Simulation summary

compound & space group & case & method & result & measured \\
\hline
La$_{2}$NiO$_{6}$Ti & P4/mmm & - & GGA-PBEsol & calculated density 6.927 g cm⁻³; mean distance to the closest neighbouring atom 2.063 Å; a 3.878 Å; unit-cell edge length c 7.658 Å; mean distance between the titanium site and the 6 closest atoms 1.928 Å & - \\
Be$_{3}$HgS$_{2}$Te$_{2}$ & R3m & - & GGA-PBE & calculated density 5.272 g cm⁻³; mean distance to the closest neighbouring atom 2.326 Å; a 3.924 Å; unit-cell edge length c 38.76 Å; mean distance between the mercury site and the 4 closest atoms 2.543 Å & - \\
LaLi$_{2}$ & P6/mmm & - & GGA-PBE & calculated density 3.162 g cm⁻³; mean distance to the closest neighbouring atom 3.140 Å; a 5.273 Å; unit-cell edge length c 3.333 Å; mean distance between the lithium site and the 3 closest atoms 3.044 Å & - \\
CrTaO2S2 & Cmmm & - & GGA-PBE & calculated density 6.257 g cm⁻³; mean distance to the closest neighbouring atom 2.143 Å; a 6.539 Å; unit cell dimension b 8.499 Å; unit-cell edge length c 3.143 Å; mean distance between the tantalum site and the 2 closest atoms 2.019 Å & - \\
Ga4Se3S & R3m & - & PBE+D3(BJ) & calculated density 4.806 g cm⁻³; mean distance to the closest neighbouring atom 2.436 Å; a 3.728 Å; unit-cell edge length c 47.18 Å; mean distance between the gallium site and the 4 closest atoms 2.444 Å & - \\
ordered K$_{0.5}$Li$_{0.5}$Se & P6$_{3}$/mmc & - & GGA-PBEsol & calculated density 3.313 g cm⁻³; mean distance to the closest neighbouring atom 2.781 Å; a 4.880 Å; unit-cell edge length c 9.915 Å; mean first-shell distance at the Se site 2.484 Å & - \\
Ca$_{2}$IrLaO$_{6}$ & R$\bar{3}$ & - & GGA-PBE & calculated density 5.839 g cm⁻³; mean distance to the closest neighbouring atom 2.110 Å; a 5.968 Å; unit-cell edge length c 14.03 Å; mean distance between the calcium site and the 12 closest atoms 2.928 Å & - \\
monoclinic O$_{2}$Zr & - & at 7.5 GPa & GGA-PBEsol & calculated density 6.161 g cm⁻³; mean distance to the closest neighbouring atom 2.056 Å; shortest interatomic distance involving Zr 2.027 Å & O2Zr (baddeleyite, P21/c) at ambient pressure: density = 5.69 g/cm³ (pigment, specific gravity) \\
HfMg$_{4}$Se$_{8}$Ti & P222$_{1}$ & - & r2SCAN meta-GGA & calculated density 4.700 g cm⁻³; mean distance to the closest neighbouring atom 2.568 Å; a 7.850 Å; unit cell dimension b 7.850 Å; unit-cell edge length c 10.96 Å; mean distance between the selenium site and the 4 closest atoms 2.646 Å & - \\
GeAs2STe3 & Imm2 & - & GGA-PBE & calculated density 5.426 g cm⁻³; mean distance to the closest neighbouring atom 2.568 Å; a 5.718 Å; unit cell dimension b 5.759 Å; unit-cell edge length c 11.85 Å; mean first-shell distance at the As site 2.839 Å & - \\
Cd$_{4}$Mg$_{4}$S$_{5}$Se$_{3}$ & R3m & - & GGA-PBEsol & calculated density 3.923 g cm⁻³; mean distance to the closest neighbouring atom 2.504 Å; a 4.140 Å; unit-cell edge length c 80.76 Å; mean distance between the cadmium site and the 4 closest atoms 2.550 Å & - \\
MnNi$_{6}$Pd & P4/mmm & - & GGA-PBEsol & calculated density 9.560 g cm⁻³; mean distance to the closest neighbouring atom 2.478 Å; a 3.546 Å; unit-cell edge length c 7.093 Å; mean distance between the palladium site and the 12 closest atoms 2.534 Å & - \\
rock-salt ClNa & Fm$\bar{3}$m & - & GGA-PBEsol & calculated density 2.200 g cm⁻³; mean distance to the closest neighbouring atom 2.804 Å; a 5.608 Å; mean distance between the chlorine site and the 6 closest atoms 2.804 Å & density = 2150 kg/m³ (halite), a = 5.63 Å (ClNa type, 298 K) \\
TiNb2CN2 & P3m1 & - & r2SCAN meta-GGA & calculated density 7.194 g cm⁻³; mean distance to the closest neighbouring atom 2.177 Å; a 3.088 Å; unit-cell edge length c 7.651 Å; mean distance between the titanium site and the 6 closest atoms 2.162 Å & - \\
CrMgO$_{3}$ & Pm$\bar{3}$m & - & GGA-PBE & calculated density 3.991 g cm⁻³; mean distance to the closest neighbouring atom 2.017 Å; a 3.726 Å; mean distance between the chromium site and the 6 closest atoms 1.863 Å & - \\
HfN$_{3}$VZr & Imm2 & - & GGA-PBEsol & calculated density 9.178 g cm⁻³; mean distance to the closest neighbouring atom 1.995 Å; a 3.032 Å; unit cell dimension b 3.626 Å; unit-cell edge length c 11.94 Å; mean distance between the vanadium site and the 2 closest atoms 1.813 Å & - \\
wurtzite InP & P63mc & - & GGA-PBEsol & calculated density 4.780 g cm⁻³; mean distance to the closest neighbouring atom 2.541 Å; a 4.146 Å; unit-cell edge length c 6.805 Å; mean distance between the indium site and the 4 closest atoms 2.543 Å & InP (F-43m): density = 4.79 g/cm³ (300 K); InP (P63mc): a = 4.142, c = 6.801 Å (nanostructure, X-ray diffraction) \\
K3LiCr2O8 & P-3m1 & - & GGA-PBE & calculated density 2.715 g cm⁻³; mean distance to the closest neighbouring atom 1.934 Å; a 5.786 Å; unit-cell edge length c 7.516 Å; mean distance between the lithium site and the 6 closest atoms 2.248 Å & - \\
InNbS$_{4}$ & R$\bar{3}$m & at 20 GPa & GGA-PBEsol & calculated density 5.999 g cm⁻³; mean distance to the closest neighbouring atom 2.462 Å; shortest In–X distance (X in the first shell) 2.616 Å; maximum distance from In to its first-shell neighbors 2.616 Å; relative volume change -21.65 % & - \\
cubic perovskite HfO$_{3}$Sr & - & - & DFT-LDA & calculated density 7.769 g cm⁻³; mean distance to the closest neighbouring atom 2.201 Å; a 4.064 Å; mean distance between the hafnium site and the 6 closest atoms 2.032 Å & a = 4.08 Å (E2_1 (perovskite type), listed as cubic, diffraction); HfO3Sr (perovskite): density = 7.74 g/cm³ (from unit-cell volume) \\
AlCaGaTe$_{4}$ & I222 & - & GGA-PBE & calculated density 4.802 g cm⁻³; mean distance to the closest neighbouring atom 2.768 Å; a 6.712 Å; unit cell dimension b 8.146 Å; unit-cell edge length c 8.186 Å; mean distance between the calcium site and the 8 closest atoms 3.439 Å & - \\
hcp Cr & P6$_{3}$/mmc & - & GGA-PBE & calculated density 7.266 g cm⁻³; mean distance to the closest neighbouring atom 2.484 Å; a 2.484 Å; unit-cell edge length c 4.449 Å; mean distance between the chromium site and the 12 closest atoms 2.565 Å & Cr (Im-3m): density = 7.19 g/cm³ (wrought metal) \\
N$_{8}$PbSi$_{5}$ & I$\bar{4}$ & - & GGA-PBE & calculated density 5.000 g cm⁻³; mean distance to the closest neighbouring atom 1.769 Å; a 6.685 Å; unit-cell edge length c 6.831 Å; mean distance between the lead site and the 4 closest atoms 2.073 Å & - \\
L12-ordered NiPd$_{3}$ & - & - & GGA-PBE & calculated density 10.95 g cm⁻³; mean distance to the closest neighbouring atom 2.727 Å; a 3.856 Å; mean distance between the palladium site and the 12 closest atoms 2.727 Å & - \\